| crystal | symmetry | case | theory | remark | result | experimental value |
|---|---|---|---|---|---|---|
| Mn6ZnGeN2 | P4/mmm, tetragonal | substitutional Co on the Zn site (Co_Zn), 1 in every 4 substituted | GGA-PBEsol | - | density of states within about 0.4 eV of the Fermi level 0.878 states/eV per atom; spin polarisation near the Fermi level -14.79 %; net spin moment of the cell 29.64 μB; largest spin moment on one atom 2.118 μB | - |
| Mg3Sn5O8 | Pm, monoclinic | neutral Sn vacancy (V_Sn) (site 3 of 5), relative to the pure elements, supercell of 32 atoms | DFT-LDA | doubtful: it includes the strain energy of another functional's geometry | defect formation energy 2.45 eV | - |
| SrPt3Ga2 | P6/mmm, hexagonal | - | GGA-PBEsol | - | computed band gap 0.00 eV | - |
| TiNi4Cu | F-43m, cubic | neutral Cu on the Ni site (Cu_Ni), relative to the pure elements, supercell of 24 atoms | HSE06 hybrid DFT | doubtful: it includes the strain energy of another functional's geometry | defect formation energy 0.33 eV | - |
| NbV3N5 | Cm | - | r2SCAN meta-GGA | - | density of states within about 0.4 eV of the Fermi level 0.414 states/eV per atom; energy of mixing from Nb4N5 and V4N5 in the I4/m structure 19.27 meV/atom | - |
| KHTe | P1, triclinic | substitutional Se on the Te site (Se_Te) (3-fold site), with 25% selenium | GGA-PBEsol | - | lattice constant a 5.591 Å; lattice constant b 5.476 Å; lattice constant c 5.968 Å; mean distance from the doped site to its 3 nearest neighbours 2.910 Å | - |
| SnSi7Ge8 | Pmm2, orthorhombic | - | HSE06 hybrid DFT | - | computed widest gap near the Fermi level 0.867 eV; computed gap between filled and empty levels 0.867 eV | - |
| Au2CuSn3 | P312, trigonal | neutral Sn interstitial (Sn_i), relative to the pure elements, supercell of 36 atoms | HSE06 hybrid DFT | doubtful: it includes the strain energy of another functional's geometry | defect formation energy 1.15 eV | - |
| CaMgLaAg | P4mm, tetragonal | - | GGA-PBEsol | without LO-TO splitting | top optical phonon 197 cm-1 | - |
| LaYNi2Ge4 | Amm2 | (110) surface, 5.9 Å film | GGA-PBEsol | - | work function 3.94 eV | - |
| MgNb2O6 (magnesium metaniobate) | P21/c, monoclinic | neutral O interstitial (O_i), 36 atoms per supercell | HSE06 hybrid DFT | - | computed widest gap near the Fermi level 4.045 eV; computed gap between filled and empty levels 4.045 eV | undoped MgNb2O6 (Pbcn): optical gap = 4.2 eV (single crystal, 15 K, optical absorption edge) |
| CuFeCoSnGe | Pmma, orthorhombic | - | PET-OMat-S (machine-learned potential) | - | bulk modulus 117 GPa | - |
| TiMoS2Te2 | P-6m2, hexagonal | substitutional Sb on the Mo site (Sb_Mo), 1 in every 4 substituted | MS-PBEl | - | density of states within about 0.4 eV of the Fermi level 0.485 states/eV per atom | - |
| TaV5Ni2 | P-4m2, tetragonal | - | GGA-PBEsol | - | energy of formation -0.13 eV/atom | - |
| PbSnO3 (lead metastannate) | C2/m, monoclinic | (100) slab, 12.6-Å-thick slab | WC | - | electron affinity 4.24 eV | - |
| CaWO4 | C2/c | Mn substituting for W, 1 in 4 | rSCAN | - | net spin moment of the cell 1 μB; largest spin moment on one atom 0.892 μB | - |
| ScCl3 (scandium trichloride) | R-3, rhombohedral | - | rev-vdW-DF2 | - | volume 25.6 Å³/atom | volume = 26.11 Å³/atom (293 K, diffraction) |
| BaOsTeO6 | P312, trigonal | - | HSE06 hybrid DFT | - | computed gap between filled and empty levels 1.449 eV; largest spin moment on one atom 1.581 μB | - |
| Ni3Pd3C2 | C2, monoclinic | - | GGA-PBEsol | - | volume 11.2 Å³/atom | - |
| Na3LiH4Se4 | P2, monoclinic | - | r2SCAN meta-GGA | - | hole mass (harmonic mean over directions) 1.196 m_e; shear modulus (Hill average) 3.41 GPa; Young's modulus (Hill average) 9.42 GPa; highest zone-centre vibration of the computed cell 2378 cm⁻¹; Poisson's ratio (Hill average) 0.383; longitudinal speed of sound in a polycrystal 2.751 km/s | - |
| Na2ScO6I | R-3 | (11-20) surface, 5.5 Å film | r2SCAN meta-GGA | - | electron affinity 3.90 eV | - |
| (110) Ni4Cu surface | I4/m, tetragonal | 11.7-Å-thick slab | HSE06 hybrid DFT | doubtful: the cells may be in different spin or electronic states, so their differences needn't come from the stated change | net moment 0.66 μB/atom | - |
| (010) Pd3Ge surface | Pnma, orthorhombic | 7.8-Å-thick slab | HSE06 hybrid DFT | - | computed band gap 0.00 eV | - |
| LuScH2O2Se2 | Pm, monoclinic | - | BEEF-vdW | - | mean electron mass 1.30 m_e | - |
| Ba2SeTe | P4/mmm, tetragonal | neutral Te vacancy (V_Te), relative to the pure elements, supercell of 32 atoms | PET-OMat-S (machine-learned potential) | - | defect formation energy 3.73 eV | - |
| Sc3AlO6 | R-3, rhombohedral | - | r2SCAN+rVV10 | - | computed widest gap near the Fermi level 4.979 eV; computed gap between filled and empty levels 4.979 eV | - |
| delafossite copper(I) gallium oxide | R-3m, rhombohedral | substitutional Bi on the Ga site (Bi_Ga), with 25% bismuth | DFT-LDA | - | computed widest gap near the Fermi level 1.227 eV; computed gap between filled and empty levels 1.227 eV | undoped CuGaO2 (R-3m): band gap = 2.55 eV (powder, optical absorption) |
| Sc2GeSe | R-3m | - | GGA-PBEsol | - | density of states within about 0.4 eV of the Fermi level 0.282 states/eV per atom | - |
| TiCrAl6 | P4/mmm | - | SCAN | - | density of states within about 0.4 eV of the Fermi level 0.358 states/eV per atom; spin polarisation near the Fermi level -27.61 %; largest spin moment on one atom 2.932 μB | - |
| Cr3C2 (trichromium dicarbide) | Cmcm, orthorhombic | substitutional Co on the Cr site (Co_Cr) (site 1 of 2), 1 in every 18 substituted | r2SCAN meta-GGA | - | lattice constant a 2.804 Å; lattice constant b 9.152 Å; lattice constant c 6.847 Å; mean distance from the doped site to its 4 nearest neighbours 1.916 Å; change in volume per atom -0.332 % | - |
| FeNi4Al3 | Cmmm, orthorhombic | - | r2SCAN meta-GGA | not the ground state; doubtful | bulk modulus 179 GPa | - |
| Rh8Co | I4/mmm | (110) surface, 11.3 Å film | r2SCAN meta-GGA | not the ground state | work function 4.92 eV | - |